DFT results

| Formula | Space group | System | experiment | Method | Remark | Volume [Å³/atom] |
|---|---|---|---|---|---|---|
| Ta3Cr2Mo4 | P-3m1 | +1.5% uniaxial strain along [1-100] | - | HSE06 | - | 15 |
| Cu6ZrY2 | P6/mmm, #191 | - | - | r2SCAN+D3(BJ)-ATM+SOC | - | 17 |
| Co3GeSi | Cmcm, #63 | - | - | PET-OMat-S (machine-learned potential) | - | 12 |
| TlSrO6I | P312, #149 | - | - | r2SCAN | - | 15 |
| B4BiAsSb2 | Amm2 | - | - | vdW-DF2 | - | 19 |
| CsGeO6Cl | P312, #149 | -0.8% uniaxial strain along [11-20] | - | MACE-MPA-0 (machine-learned potential) | - | 16 |
| Ga3BAs4 | Cm, #8 | - | - | r2SCAN | - | 20 |
| TaW4S9Te | R3m | - | - | rev-vdW-DF2 | - | 19 |
| GaSnSiN3 | Cc, #9 | - | - | PBEsol | - | 13 |
| PdYbAs | P-62m, #189 | - | - | r2SCAN | doubtful: the pseudopotential, basis or grid may have caused an error | 19 |
| 3R-AlAgO2 | - | +1.5% uniaxial strain along [11-20] | unstrained AlAgO2 (P63/mmc): volume = 11.09 Å³/atom (diffraction) | HSE06 | - | 11 |
| CuAu-ordered AlCuS2 | - | - | AlCuS2 (I-42d): volume = 18.38 Å³/atom (diffraction) | r2SCAN+rVV10 | - | 18 |
| AlZn2Au8 | C2/m, #12 | - | - | PET-OMat-S (machine-learned potential) | - | 17 |
| RhCs3F6 | R-3, #148 | - | - | optB88-vdW | - | 21 |
| NaYO2 | P63/mmc | at 10 GPa | NaYO2 (C2/c) at ambient pressure: volume = 13.62 Å³/atom (diffraction) | PET-MAD-S 1.6 (machine-learned potential) | - | 13 |
| Na2LiCoH6 | P-3m1 | - | - | LDA | - | 10 |
| Pt2PdTi3Si3 | P3m1, #156 | - | - | MACE-MPA-0 (machine-learned potential) | - | 17 |
| K5PdAgO2 | P4/mmm | - | - | HSE06 | - | 30 |
| WMo2Pt | Amm2 | - | - | PBEsol | - | 15 |
| SnAu2MgSe4 | I-4, #82 | - | - | PET-MAD-S 1.6 (machine-learned potential) | - | 27 |
| PtNi3Nb4Si8 | I-42m, #121 | - | - | PET-OMat-S (machine-learned potential) | - | 14 |
| NiPt9Mg2 | P4/mmm, #123 | - | - | HISS | - | 15 |
| VAu2 | Cmcm | +3.6% biaxial strain in the (010) plane | unstrained VAu2 (Cmcm): volume = 15.93 Å³/atom (diffraction) | MACE-MPA-0 (machine-learned potential) | - | 18 |
| half-Heusler TiCoSb | F-43m | - | - | PBEsol | - | 16 |